First-principles data

TaPt2Cu (I4/mmm) by DFT-LDA → density of states within about 0.2 eV of the Fermi level 0.377 states/eV per atom, mean Fermi velocity 3.378 10⁵ m/s
SiP (silicon phosphide) (C2/m), +1.5% strain applied along the [010] axis by rVV10 → volume 21 Å³ per atom [experiment: unstrained SiP (Cmc21): volume = 20.64 Å³/atom (293 K, diffraction)]
Cu3BiS4 (I-42m) by r2SCAN meta-GGA → density of states within about 0.2 eV of the Fermi level 0.610 states/eV per atom
HfLa2BaO6 (R3), constrained to the SrLa2HfO6 lattice by r2SCAN meta-GGA (remark: without LO-TO splitting) → top optical phonon 649 cm⁻¹